First-principles data

Compound, Space group, Case, Functional, Remark, Result, lab value
Hf2Ti2CN3, No. 166, "+4.5% uniaxial strain along [0001], other dimensions held", SevenNet-l3i5 (machine-learned potential), -, energy relative to the unstrained structure 27.79 meV/atom; uniaxial stress (tension positive) 17.68 GPa, -
InGa2P3, P3m1, -, GW (G0W0@LDA), -, theoretical minimum vertical band gap 1.355 eV, -
magnesium zinc oxide (Mg3ZnO4), No. 166, -1% biaxial strain in the (0001) plane, rigid-ion Morse (force field), -, cell volume per atom 9 Å3/atom, -
In3GaP4, P-43m, -1.2% uniaxial strain along [110], PBEsol, -, cell volume per atom 24 Å3/atom, -
rubidium mercury fluoride (RbHgF3), No. 221, +2% biaxial strain in the (001) plane, PBE, -, theoretical electronic band gap 0.5 eV, -
CoNi7Al8, Pmmm, +0.5% biaxial strain in the (001) plane, EAM (force field), -, cell volume per atom 11 Å3/atom, -
tetragonal tungsten silicide, No. 139, -, PBEsol, doubtful: it includes the strain energy of another functional's geometry, ΔE relative to P6422 -66.66 meV/atom, -
SnHfSi2O8, Cm, -, r²SCAN, -, cell volume per atom 10 Å3/atom, -
molybdenum chromium nitride (Mo3CrN4), No. 12, at 10 GPa, r²SCAN, doubtful, largest atomic spin magnetic moment 2.044 μB, -
A7 elemental antimony, -, at 1.5 GPa, PBE+D3(BJ), without LO-TO splitting, ω_max(Γ) 138 cm-1, "Sb (A7 (Sb-I), R-3m) at ambient pressure: highest zone-centre phonon = 149.8 cm⁻¹ (300 K, Raman spectroscopy)"
indium sesquioxide, No. 12, +2% biaxial strain in the (100) plane, PBEsol, doubtful, reciprocal of the direction-averaged inverse hole effective mass 2.308 m_0, -
Heusler TiCo2Sn, Fm-3m, -, r²SCAN, -, average Fermi velocity 4.521 10⁵ m/s; Voigt–Reuss–Hill shear modulus 91.70 GPa; VRH Young's modulus 233.5 GPa; C11 259.3 GPa; C12 127.7 GPa; C44 114.5 GPa, -
cubic barium titanium oxide, No. 221, -1.2% biaxial strain in the (001) plane, r²SCAN, doubtful, reciprocal of the direction-averaged inverse hole effective mass 1.198 m_0, -
lead zirconium oxide (Pb3Zr2O7), No. 139, -, PBE, -, effective mass of electrons 0.39 m_0, -
titanium cobalt nickel silicide (TiCo4Ni3Si4), No. 6, -, r²SCAN, -, density of electronic states g(E) within roughly 0.4 eV on either side of the Fermi level 0.657 states/eV per atom, -
wurtzite aluminium antimonide, -, -1.5% biaxial strain in the (0001) plane, GW (G0W0@PBEsol), -, theoretical electronic band gap 1.5 eV, "unstrained AlSb (sphalerite, F-43m): band gap = 1.6 eV (298 K)"